Computed values

formula, space group, case, functional, remark, result, measured
Cs2LuScSe4, No. 166, -, HSEsol, -, computed minimum direct band gap 3.051 eV; mh* (harmonic average over directions) 0.395 mₑ, -
Ba2BiTaO6, C2/m, -, CAM-B3LYP, -, computed minimum direct band gap 6.508 eV; median of the optical transition energies 11.54 eV, "Ba2BiTaO6 (R-3): band gap = 3.2 eV (film, 40 nm, optical absorption)"
ordered W0.5Mo0.5O3, -, "two-dimensional structure, biaxial strain ε∥ = +1%", PBE0@PBE, -, computed minimum direct band gap 4.753 eV, -
W2MoS2Se2Te2, P3m1, -3% biaxial strain in the (0001) plane, r²SCAN+D3(BJ), doubtful: the gap is so narrow that the bands may be crossed or inverted, computed minimum direct band gap 0.667 eV, -
In6WO12, No. 148, "+3.6% [0001] uniaxial strain, lateral dimensions fixed", HSE06@PBE, -, computed minimum direct band gap 3.405 eV, -
Ba2TlSbO6, Fm-3m, -1.5% biaxial strain in the (001) plane, TASK, -, computed minimum direct band gap 1.013 eV, -
PbGeSi3, No. 12, -, HSE06 hybrid DFT, -, computed minimum direct band gap 0.737 eV, -
HfSnS4, No. 164, constrained to the HfTiS4 lattice, GW (G₀W₀@PBEsol), -, computed minimum direct band gap 2.027 eV, -
wurtzite InP, P63mc, "-2.4% biaxial strain in the (10-10) plane, other dimensions held", DFT-LDA, -, computed minimum direct band gap 0.669 eV, "InP (P63mc): band gap = 1.42 eV (nanostructure, 300 K, photoluminescence)"
W2Mo2Se3Te5, No. 156, -, HSEsol, -, computed minimum direct band gap 1.153 eV, -
Rb2CdGeSe4, No. 82, -, GW (G₀W₀@r²SCAN), -, computed minimum direct band gap 2.998 eV; median of the optical transition energies 6.709 eV, -
BeHgSiSe4, No. 82, -, PBEsol+D3(BJ), -, computed minimum direct band gap 1.393 eV, -
La2MoO6, No. 121, 6 GPa, DFT (PBEsol), -, computed minimum direct band gap 3.574 eV, "La2MoO6 (I-42m) at ambient pressure: band gap = 3.65 eV (powder, absorption edge from reflection spectrum)"
NaLaZr2O6, No. 146, uniaxial [1-100] strain of -2.25%, sX-LDA, -, computed minimum direct band gap 5.481 eV, -
Mg4Be3S6Se, No. 160, -, r2SCAN meta-GGA, -, computed minimum direct band gap 3.192 eV, -
Cs2RbTl3I6, No. 12, under biaxial strain of -2.4% in the (001) plane, HSE06 hybrid DFT, -, computed minimum direct band gap 3.960 eV; strain energy per atom 1.845 meV/atom; avg. in-plane stress (+ = tension) -0.327 GPa, -
KInCl3, No. 146, -, evGW0@r²SCAN, -, computed minimum direct band gap 5.300 eV, -
orthorhombic AgCNS, Pnnm, +1% uniaxial strain along [001], HSE06 hybrid DFT, -, computed minimum direct band gap 3.587 eV, -
C7H3BrN4, No. 4, 1.5 GPa, HSE06+D3(BJ), -, computed minimum direct band gap 3.809 eV; mh* (harmonic average over directions) 1.302 mₑ, -
Ba3In2O6, No. 139, "-2.4% biaxial strain parallel to (001), zero out-of-plane strain", r2SCAN meta-GGA, -, computed minimum direct band gap 2.196 eV, -
BaMg2P2O8, No. 147, under biaxial strain of -1% in the (0001) plane, TASK, -, computed minimum direct band gap 7.977 eV, -
Ba5Sb2OSe, No. 123, -, DFT (PBEsol), -, computed minimum direct band gap 0.476 eV, -
BaGe4O9 (barium tetragermanate), No. 150, "+1.6% biaxial strain parallel to (11-20), zero out-of-plane strain", HSE03, -, computed minimum direct band gap 4.736 eV, -
NaSrHfNbO6, F-43m, "+3% biaxial strain in the (001) plane, other dimensions held", PBE0@PBE, -, computed minimum direct band gap 4.922 eV, -
OsSbP, No. 31, -, PBEsol0, -, computed minimum direct band gap 2.381 eV, -
Bi2Te3 (bismuth telluride), No. 11, -, PBEsol0, -, computed minimum direct band gap 2.010 eV; median of the optical transition energies 3.273 eV, Bi2Te3 (R-3m): smallest direct gap = 0.18 eV
Fe2As2TeSe, No. 2, -, HSE06 hybrid DFT, -, computed minimum direct band gap 1.646 eV, -
CaPbZn2O2S2, P3m1, -, HSE06 hybrid DFT, -, computed minimum direct band gap 3.404 eV, -
SrHgS2O8, No. 148, -, HSE06 hybrid DFT, -, computed minimum direct band gap 5.077 eV, -
Na2TlNbO4, No. 121, under biaxial strain of -1% in the (110) plane, HSE06 hybrid DFT, -, computed minimum direct band gap 4.739 eV; mh* (harmonic average over directions) 2.122 mₑ, -
ordered Ta1.5Nb0.5O5, No. 8, 4 GPa, evGW0@r²SCAN, -, computed minimum direct band gap 3.468 eV, -
C14H8Se2, P21/c, at 1.5 GPa, DD-r²SCANH, -, computed minimum direct band gap 4.071 eV, -